PBEsol predicts that orthorhombic intermetallic CoPd3 in Cmmm, no. 65 has a volumetric mass density of 11.42 g/cc, an average nearest-neighbor distance ⟨dNN⟩ of 2.684 Å, an a-axis length of 5.369 Å, a lattice parameter b of 7.579 Å, a lattice constant c of 2.703 Å and a ⟨d⟩ from the Co site to its 12 NNs of 2.689 Å.

mBJ gives tetragonal tantalum cobalt iridium silicide Ta2CoIrSi2 in P-4m2, no. 115 (remark: doubtful) a me* of 0.26 m_0.

r2SCAN predicts that rhombohedral In2Al3AsBi4 in R3m, no. 160 has a volumetric mass density of 6.214 g/cc, an average nearest-neighbor distance ⟨dNN⟩ of 2.703 Å, an a-axis length of 4.521 Å, a lattice constant c of 55.32 Å and a ⟨d⟩ from the Bi site to its 4 NNs of 2.796 Å.

PET-MAD-S 1.6 (machine-learned potential) gives tetragonal Sn8GePb7 in P-4, no. 81 ((110) in-plane biaxial strain of -0.8%) an average volume per atom of 37 Å³ per atom.

PBEsol gives monoclinic BiAs3Se6 in P21/m, no. 11 a me* of 0.14 m_0.

As measured, C7H5Br2NO2 (P-1) at ambient pressure has a volume of 12.35 Å³/atom (293 K, diffraction). HSE06+D3 gives C7H5Br2NO2 in P-1 (at 4.5 GPa) an average volume per atom of 10 Å³ per atom.

HSE06 gives InSeS in P21/c a me* of 0.44 m_0.

rVV10 gives SnF4 in C2/c (at 2 GPa) a me* of 0.46 m_0.